Simulation summary

Compound & Space group & System & Functional & Remark & Result & observed \\
\hline
CoP3 & Im-3 & neutral P-on-Co antisite, 32-atom cell & LAK & doubtful & density of states within about 0.4 eV of the Fermi energy 0.223 states/eV per atom & - \\
Ba4Ti2PtO10 & Cmce & Nb substituting for Ti, 1 in 4 & r2SCAN meta-GGA & doubtful: it includes the strain energy of another functional's geometry & substitution energy 1.71 eV & - \\
Al$_{2}$NiRu & P4/mmm, no. 123 & neutral Ru vacancy, calculated in a cell of 32 atoms & WC & - & density of states within about 0.4 eV of the Fermi energy 0.416 states/eV per atom & - \\
Sn$_{2}$CdPb$_{3}$Se$_{6}$ & Cmmm, no. 65 & - & DFT-LDA & - & density of states within about 0.4 eV of the Fermi energy 0.085 states/eV per atom & - \\
PtIrSi$_{2}$ & P2$_{1}$/m, no. 11 & - & WC & - & density of states within about 0.2 eV of the Fermi energy 0.132 states/eV per atom & - \\
Al$_{4}$AsSb$_{3}$ & Cm, no. 8 & - & TPSS & doubtful & conduction-band effective mass 0.27 mₑ & - \\
IrTaSi(010) surface & Pnma, no. 62 & 5.7 Å thick film & DFT (PBEsol) & - & specific surface energy 3.13 J/m^2 & - \\
NbZrCN(11-20) surface & R3m, no. 160 & 9.6 Å thick film & SevenNet-0 (machine-learned potential) & - & specific surface energy 2.08 J/m^2 & - \\
WTi(100) surface & Cmmm, no. 65 & 4.7 Å thick film & DFT-LDA & - & density of states within about 0.2 eV of the Fermi energy 1.075 states/eV per atom & - \\
Al$_{2}$NP(11-20) surface & P3m1, no. 156 & 5.2 Å thick film & r²SCAN+rVV10 & - & VBM depth below vacuum 5.57 eV & - \\
4H-stannic sulfide & P6$_{3}$mc, no. 186 & - & rSCAN & - & theoretical minimum direct band gap 1.728 eV & SnS2 (P-3m1): smallest direct gap = 2.88 eV (optical measurement) \\
Janus SnSSe & - & two-dimensional structure, 1-layer slab & PBEsol+D3 & doubtful & VBM depth below vacuum 6.61 eV & - \\
In3Ga2AlAs6 & P3m1 & neutral Ga interstitial, 36-atom cell, from the pure elements & r2SCAN meta-GGA & doubtful: it includes the strain energy of another functional's geometry & formation energy 2.82 eV & - \\
bcc molybdenum(111) surface & - & 3.6 Å thick film & DFT (PBE) & - & specific surface energy 3.00 J/m^2 & Mo (bcc, Im-3m): mean surface energy = 2.2 J/m² \\
ZrHfH$_{4}$(010) surface & C2/m, no. 12 & 5.3 Å thick film & DFT (PBE) & - & specific surface energy 1.82 J/m^2 & - \\
SnGe2SeTe2 & P3m1 & neutral Sn vacancy, 24-atom cell, from the pure elements & PET-OMat-S (machine-learned potential) & - & formation energy 0.82 eV & - \\
Zr$_{2}$CN(10-10) surface & R-3m, no. 166 & 5.7 Å thick film & DFT (PBE) & - & density of states within about 0.2 eV of the Fermi energy 0.618 states/eV per atom & - \\
indium(II) sulfide & - & neutral In vacancy in a sheet, calculated in a cell of 36 atoms & DFT (PBE) & doubtful & total magnetization of the cell 0.932 μB & - \\
ScZnSi & P-6m2 & Ti substituting for Sc, 16.7% Ti & r²SCAN+D3(BJ)-ATM & - & density of states within about 0.4 eV of the Fermi energy 0.370 states/eV per atom & - \\
α-elemental iron(110) surface & - & 22.0 Å thick film & DFT (PBE) & - & mean nearest-neighbor separation 2.457 Å; vertical distance between the film's topmost and bottommost nuclei 20.08 Å; minimum nearest-neighbour distance 2.455 Å & - \\
ZrPI & P3m1, no. 156 & - & PBE+D3(BJ) & - & one-third of the trace of the high-frequency dielectric tensor 12.56; isotropically averaged refractive index n(λ → ∞) 3.544 & - \\
hexagonal niobium disilicide(0001) surface & - & 10.9 Å thick film & r2SCAN meta-GGA & - & density of states within about 0.2 eV of the Fermi energy 0.732 states/eV per atom & - \\
TiSiC2 & P3m1 & N substituting for C (next to 1 Si and 3 Ti), under -1.5% of biaxial strain in the (0001) plane (on the ordered crystal's own axes), 1 in 16 & DFT (PBEsol) & - & substitution energy -2.76 eV & - \\
Mo$_{2}$SSe$_{3}$ & P2/m, no. 10 & two-dimensional structure, 2 ML & PBE+D3(BJ) & - & mean nearest-neighbor separation 2.463 Å; vertical distance between the top and bottom atoms 9.806 Å; mean interlayer spacing ⟨d⟩ 6.366 Å & - \\